Computed values

Crystal	Symmetry	Case	Theory	Remark	Result	experimental value
Ba3Sc2Cu2O5S2	I4/mmm	Pd substituting for Cu, 1 in 4	DFT (r2SCAN)	doubtful: the moment doesn't fit the electron count, so bands are partly filled on this k-mesh	net spin magnetic moment per cell 0.750 μB; maximum spin magnetic moment on a single atom 0.223 μB	-
ordered In0.5Al0.5As0.5Sb0.5(100) surface	Pmn21	10.8 Å thin film	DFT-LDA	-	calculated Eg (direct) 1.002 eV	-
intermetallic NbWMo(100) surface	C2/m	7.8 Å thin film	r2SCAN+SOC	-	work function φ 4.0 eV	-
MoZn3	Pm-3m	(111) surface, 11.0 Å film	vdW-DF-cx	-	work function φ 4.6 eV	-
cadmium tin zinc telluride CdSnZn2Te4	I-4	-	DFT (PBEsol)	without LO-TO splitting	highest phonon wavenumber at q = 0 (without LO–TO splitting) 178 1/cm	-
intermetallic MoPd4	R-3m	-	r2SCAN+D3(BJ)-ATM	-	density of states N(E) averaged over approximately EF ± 0.2 eV 1.131 states/eV per atom	-
W2SSe3	Pmm2	As substituting for Se (site 1 of 3), 1 in 12	r2SCAN+rVV10	doubtful: the moment doesn't fit the electron count, so bands are partly filled on this k-mesh	net spin magnetic moment per cell 0.667 μB; maximum spin magnetic moment on a single atom 0.115 μB	-
intermetallic CrMnAl(100) surface	I4mm	5.7 Å thin film	DFT (PBEsol)	doubtful: the cell's symmetry or starting geometry may have kept it from a lower structure	density of states N(E) averaged over approximately EF ± 0.2 eV 0.719 states/eV per atom; spin polarisation near the Fermi level -3.27 %; maximum spin magnetic moment on a single atom 1.487 μB	-
beta-Y2Si2O7	C2/m	Rh substituting for Si, 1 in 6	DFT (PBEsol)	-	net spin magnetic moment per cell 1 μB; maximum spin magnetic moment on a single atom 0.458 μB	-
intermetallic In2Au2Sn	P-3m1	-	hybrid DFT (HSE06)	doubtful: it includes the strain energy of another functional's geometry	E_f -0.1 eV atom⁻¹	-
V2AlC	R3m	-	PET-MAD-S 1.6 (machine-learned potential)	-	shear modulus (VRH average) 128.0 GPa; Young's modulus E in the Hill approximation 303.2 GPa; c11 317.6 GPa; c12 54.51 GPa; c13 91.49 GPa; c33 332.8 GPa	V2AlC (211 MAX phase, P63/mmc): Young's modulus = 283 GPa; V2AlC (P63/mmc): shear modulus = 116 GPa (polycrystal, ultrasonic speeds of sound)
intermetallic CaLaIr	Pnma	neutral iridium monovacancy (V(Ir)), simulation box of 24 atoms	rev-vdW-DF2	-	density of states N(E) averaged over approximately EF ± 0.4 eV 0.723 states/eV per atom	-
Hf2AsP	P63/mmc	-	DFT-LDA	-	density of states N(E) averaged over approximately EF ± 0.2 eV 0.229 states/eV per atom	-
Rb3Na6SbAs2O12	I222	-	DFT (r2SCAN)	-	E_f -1.9 eV atom⁻¹	-
platinum sulfide PtS2	-	neutral sulfur monovacancy (V(S)) in a sheet, simulation box of 36 atoms	mBEEF	-	calculated widest band gap in the vicinity of the Fermi level 1.112 eV; calculated E_LUMO − E_HOMO 1.112 eV	-
Ca2Cl2OS	C2	-	HSE06+D3	-	V/N 23 Å3/atom	-